Computed values

Cu3Au-type TaIr₃ by DFT (PBEsol) => K_0 359 GPa
L12 ZrIr3 (Pm-3m) by PET-OMAD-S (machine-learned potential) => K_0 263 GPa
Ti2TaNbC4 (P4/mmm) by DFT (r2SCAN) => K_0 297 GPa
zinc oxide (ZnO), under 2 GPa pressure by DFT (PBEsol) => K_0 156 GPa; vs experiment: ZnO (wurtzite, P63mc) at ambient pressure: bulk modulus 139 GPa (low-temperature limit)
NbVSi (P3m1) by PET-OMAD-S (machine-learned potential) => K_0 153 GPa
half-Heusler ZrCoSb by DFT (PBEsol) => K_0 150 GPa; vs experiment: bulk modulus 135 GPa
zinc silicon nitride (ZnSiN₂) (P3m1) by DFT-LDA => K_0 195 GPa
InB2N2P (I-4m2) by DFT (PBEsol) => K_0 189 GPa
RhAl₃ (Pm3̄m) by DFT-LDA => K_0 154 GPa
AuCu3-type lanthanum tristannide by DFT (PBEsol) => K_0 64 GPa; vs experiment: bulk modulus 51.5 GPa (295 K, from elastic constants of the neutron phonon dispersion)
platinum (Pt), under 10 GPa pressure by DFT (PBEsol) => K_0 343 GPa; vs experiment: Pt (Fm-3m) at ambient pressure: bulk modulus 278 GPa (compressibility)
Ta3Ru2Ti (P4/mmm) by DFT (PBEsol) => K_0 229 GPa
cubic scandium nitride by DFT (PBEsol) => K_0 214 GPa; vs experiment: bulk modulus 221 GPa (powder, synchrotron XRD in a diamond anvil cell to 53.9 GPa)
zinc-blende hafnium carbide (F4̄3m) by DFT (PBEsol) => K_0 164 GPa; vs experiment: HfC (B1 NaCl, Fm-3m): bulk modulus 242 GPa (298 K)
cubic boron nitride, +1% isotropic strain within the (001) plane by DFT (PBEsol) => K_0 364 GPa; vs experiment: unstrained BN (cubic, F-43m): bulk modulus 400 GPa
magnesium antimonide (Mg₃Sb₂) (P3̄m1) by DFT-LDA => K_0 48 GPa; vs experiment: bulk modulus 38 GPa (trigonal CaAl2Si2-type, 300 K, equation of state fit to powder XRD)
rock-salt silver chloride, under 6 GPa pressure by DFT (PBEsol) => K_0 87 GPa; vs experiment: AgCl (rock salt, Fm-3m) at ambient pressure: bulk modulus 44.19 GPa (single crystal, 293 K, adiabatic, ultrasonic pulse)
antifluorite sodium selenide by DFT (PBEsol) => K_0 25 GPa
Ca2ZnP2 (I4/mmm) by PET-OMat-S (machine-learned potential) => K_0 41 GPa
AgI (F-43m) by DFT (PBE) => K_0 26 GPa; vs experiment: bulk modulus 24.3 GPa (zincblende)
rock-salt silver bromide by PET-OMAD-S (machine-learned potential) => K_0 51 GPa; vs experiment: bulk modulus 40.8 GPa (single crystal, 298 K, from single-crystal elastic constants)
ScGaAl₂N₄ (I4̄) by PET-OMat-S (machine-learned potential) => K_0 166 GPa
TaNb2 (Fd-3m) by PET-MAD-S 1.6 (machine-learned potential) => K_0 164 GPa
CdHgZnTe₃ (P3m1) by DFT (PBEsol) => K_0 44 GPa
rock-salt NbC (Fm-3m) by DFT (PBEsol) => K_0 322 GPa; vs experiment: bulk modulus 296 GPa
Na2In2SeS3 (Cm) by DFT (PBEsol) => K_0 48 GPa
Ag₂InGaTe₄ (I4̄) by PET-OMAD-S (machine-learned potential) => K_0 43 GPa
YRu2Si2 (Fmmm) by DFT (PBEsol) => K_0 164 GPa
In2AlAs2Sb (I-4m2) by PET-MAD-S 1.6 (machine-learned potential) => K_0 56 GPa
zircon lutetium orthovanadate by PET-OMAD-S (machine-learned potential) => K_0 112 GPa; vs experiment: bulk modulus 147 GPa (powder, high-pressure X-ray diffraction in methanol-ethanol)
half-Heusler TiIrSb (F-43m) by DFT (PBEsol) => K_0 173 GPa
TiTaMoAl₅ (P4/mmm) by DFT (PBEsol) => K_0 138 GPa